Simulation summary

When Cd2STe (P-4m2) is calculated with DFT-PBE, the calculated smallest direct gap is 0.408 eV.
In experiments on unstrained InN (P63mc), the band gap is 0.7 eV (approximate). When w-indium nitride (+2.4% biaxial strain in the (0001) plane, other dimensions held) is calculated with PBE0 (remark: doubtful: the step to a band edge, which was taken from another method's bands, may not hold here), the calculated smallest direct gap is 1.195 eV.
We ran DFT-PBEsol on chalcopyrite-type LiPN2 and found that its calculated smallest direct gap is 4.539 eV.
When LiBSiO4 (I-4) (+1.6% biaxial strain in the (001) plane, other dimensions held) is calculated with PBEsol+D3(BJ), the calculated smallest direct gap is 6.767 eV.
When zincblende beryllium sulfide (F-43m) (at 3 GPa) is calculated with HSE06@PBE, the calculated smallest direct gap is 6.845 eV.
Measurements on BeO (P63mc) find a band gap of 10.6 eV (wurtzite). We ran rSCAN on wurtzite BeO (P63mc) and found that its calculated smallest direct gap is 8.599 eV.
In the lab, unstrained BeSe (zincblende, F-43m) shows a smallest direct gap of 5.5 eV (direct gap at zone centre). When zincblende beryllium selenide (F-43m) (+2.4% uniaxial strain along [110], other dimensions held) is calculated with GW (G0W0 from PBE), the calculated smallest direct gap is 5.528 eV.
We ran HSE06@PBE on HgCdS2 (P3m1) (on the lattice of HgZnS2) and found that its calculated smallest direct gap is 1.377 eV.
When rosiaite-type calcium metaantimonate is calculated with HSE06@PBE, the calculated smallest direct gap is 4.914 eV.
In experiments on MgTe (F-43m), the band gap is 3.6 eV. We ran hybrid DFT (HSE06) on MgTe (F-43m) and found that its calculated smallest direct gap is 3.251 eV.
Measurements on MgZn2O3 (alloy, P63mc) find a band gap of 3.99 eV (film, optical transmission). When the magnesium zinc oxide MgZn2O3 (I4/mmm) is calculated with hybrid DFT (HSE06), the calculated smallest direct gap is 4.447 eV.
When K2Se (Fm-3m) (on the lattice of K2Te) is calculated with DFT-PBE, the calculated smallest direct gap is 1.726 eV.